We ran PBEsol on YScAl2O6 [P21/c] and found that its formation enthalpy is -3.19 eV atom⁻¹.

We ran optB88-vdW on CdZnGa4O8 [F-43m] and found that its formation enthalpy is -1.92 eV atom⁻¹.

When GeO2 [R32, rhombohedral] is calculated with MACE-MPA-0 (machine-learned potential), the formation enthalpy is -1.76 eV atom⁻¹. In the lab, GeO2 (phase not stated) shows a formation enthalpy of -560.8 kJ/mol.

We ran MACE-MPA-0 (machine-learned potential) on BaPbTi2O6 [I4mm, tetragonal] (remark: doubtful: it relaxed to a cell whose proportions differ from the given one's by over 8%) and found that its formation enthalpy is -2.85 eV atom⁻¹.

We ran MACE-MPA-0 (machine-learned potential) on CoNiCuAl [F-43m, cubic] (remark: not the ground state) and found that its formation enthalpy is -0.18 eV atom⁻¹.

When MoGa2B2 [Imm2] is calculated with PET-MAD-S 1.6 (machine-learned potential), the formation enthalpy is 0.16 eV atom⁻¹.

When Hf3Si3N8 [P-6, hexagonal] is calculated with WC (remark: doubtful: it includes the strain energy of another functional's geometry), the formation enthalpy is -1.24 eV atom⁻¹.

We ran PBEsol on TiC [P63/mmc, hexagonal] and found that its formation enthalpy is -0.62 eV atom⁻¹. In experiments on TiC (NaCl type, Fm-3m), the formation enthalpy is -185 kJ/mol (298 K).

We ran PBE on Hf3Si3P8 [C2, monoclinic] (remark: doubtful: it includes the strain energy of another functional's geometry) and found that its formation enthalpy is -0.38 eV atom⁻¹.

When Ga5P2As2Sb [R3m, rhombohedral] is calculated with PBEsol, the formation enthalpy is -0.27 eV atom⁻¹.

We ran r2SCAN on CaNi4S8 [R-3m, rhombohedral] (remark: not the ground state; doubtful: it includes the strain energy of another functional's geometry) and found that its formation enthalpy is -0.64 eV atom⁻¹.

We ran PBE+D3(BJ) on NbPCl [R3m] and found that its formation enthalpy is -0.58 eV atom⁻¹.

When LuSe [F-43m, cubic] is calculated with PET-OMAD-S (machine-learned potential), the formation enthalpy is -1.18 eV atom⁻¹.

We ran r2SCAN on YVO3 [Pm-3m, cubic] (remark: not the ground state; doubtful) and found that its formation enthalpy is -3.01 eV atom⁻¹.

We ran r2SCAN+rVV10 on MnNiP2S6 [C2, monoclinic] (remark: doubtful: it includes the strain energy of another functional's geometry) and found that its formation enthalpy is -0.61 eV atom⁻¹.

When InGa2P3 [Imm2, orthorhombic] is calculated with PET-OMAD-S (machine-learned potential), the formation enthalpy is -0.32 eV atom⁻¹.

We ran MACE-MPA-0 (machine-learned potential) on ZrSe2 [I41/amd, tetragonal] and found that its formation enthalpy is -1.19 eV atom⁻¹.

We ran SevenNet-l3i5 (machine-learned potential) on TiZrO4 [P4/mmm, tetragonal] and found that its formation enthalpy is -2.98 eV atom⁻¹. When TiZrO4 (alloy, Pbcn) is measured, the formation enthalpy is -2024 kJ/mol (298 K, oxide-melt solution calorimetry).

We ran PET-OMat-S+D3(BJ) (machine-learned potential) on Ga3NSe3 [P-62m, hexagonal] and found that its formation enthalpy is -0.19 eV atom⁻¹.

We ran LDA on RuCo [Pm, monoclinic] (remark: doubtful: it includes the strain energy of another functional's geometry) and found that its formation enthalpy is 0.16 eV atom⁻¹.

When AgCrMn3O8 [C2/m, monoclinic] is calculated with r2SCAN (remark: doubtful: it includes the strain energy of another functional's geometry), the formation enthalpy is -1.85 eV atom⁻¹.

We ran r2SCAN on Mn2SeTe [P4mm, tetragonal] (remark: doubtful: it includes the strain energy of another functional's geometry) and found that its formation enthalpy is -0.16 eV atom⁻¹.

We ran LDA on hexagonal WSi2 [P6222] and found that its formation enthalpy is -0.36 eV atom⁻¹. Measurements on WSi2 (I4/mmm) find a formation enthalpy of -22.2 kcal/mol (298 K).

We ran LAK on Sr3NbHf2O9 [P4/mmm, tetragonal] (remark: doubtful: it includes the strain energy of another functional's geometry) and found that its formation enthalpy is -3.53 eV atom⁻¹.

When TaRhRu2 [P4/mmm] is calculated with PBEsol, the formation enthalpy is -0.33 eV atom⁻¹.

We ran PBE on a sheet of BeSiCTe and found that its formation enthalpy is 0.60 eV atom⁻¹.

We ran rev-vdW-DF2 on SnSi2O6 [C222, orthorhombic] (remark: doubtful: it includes the strain energy of another functional's geometry) and found that its formation enthalpy is -2.38 eV atom⁻¹.

We ran PBE+D3(BJ) on AgCu5AlSn [R3m] and found that its formation enthalpy is 0.03 eV atom⁻¹.

When Ir2Ni6TiSi3 [Pm] is calculated with r2SCAN, the formation enthalpy is -0.53 eV atom⁻¹.

We ran PBE on BiNiO3 [R3c] and found that its formation enthalpy is -0.93 eV atom⁻¹.

We ran r2SCAN+D4 on AgBaLaTeO6 [F-43m, cubic] and found that its formation enthalpy is -2.12 eV atom⁻¹.

We ran PBEsol on YTaO4 [P21/c, monoclinic] (remark: doubtful: it includes the strain energy of another functional's geometry) and found that its formation enthalpy is -3.43 eV atom⁻¹. When YTaO4 (M' monoclinic, P2/c) is measured, the formation enthalpy is -2067 kJ/mol (powder, 298 K, oxide melt solution calorimetry with literature oxide enthalpies).